First-principles data

MnPd14Ag [P4/mmm], point defect Ag_Pd× (site 2 of 5), 32-atom cell, from the pure elements | PBEsol | E_form: -0.1 eV
HfZrNbS6, point defect Nb_Zr× in a sheet, 36-atom cell | HSE06 | electronic density of states near the Fermi level (within about 0.4 eV): 0.253 states/eV per atom
Ga6PAs5(100) [C2], 11.9 Å film | HSE06 | IP: 5.4 eV
Au2Sn3 [P63/mmc] | LAK (remark: doubtful) | electronic density of states near the Fermi level (within about 0.4 eV): 0.359 states/eV per atom
VRu2Ga [Fm-3m] | r2SCAN+rVV10 | electronic density of states near the Fermi level (within about 0.4 eV): 0.217 states/eV per atom
IrAlF6 [R-3], (10-10) surface, 4.3 Å film | r2SCAN | IP: 7.7 eV
La3Au2Ag3(10-10) [P-62m], 19.3 Å film | PBEsol | surface energy σ: 1.2 J/m²
Mg2Zn3CdSe4Te2 [Cm] | PBEsol | average volume per atom: 26 Å^3/atom
CrB-type YSi [Cmcm] | r2SCAN | lattice parameter a: 4.285 angstrom | b: 10.57 angstrom | c lattice constant: 3.836 angstrom | mass density: 4.472 g cm⁻³ | nearest-neighbor distance averaged over all atoms: 2.726 angstrom | shortest interatomic distance: 2.494 angstrom [expt.: a = 4.26, b = 10.53, c = 3.83 Å (orthorhombic Cmcm, 300 K, powder XRD, on the paper's own axes), density 4.53 g/cm³ (X-ray)]
Ti8Nb2CrSb5 [C2], point defect Bi_Sb (next to 2 Nb and 8 Ti), 1 in 10 | HSE06 | electronic density of states near the Fermi level (within about 0.4 eV): 0.557 states/eV per atom
Mg5ZnO6 [P-4m2], (110) surface, 4.0 Å film | HLE16 | computed band gap: 2.8 eV
CuGaAl [P4/nmm] | SevenNet-0 (machine-learned potential) | E_form: -0.1 eV per atom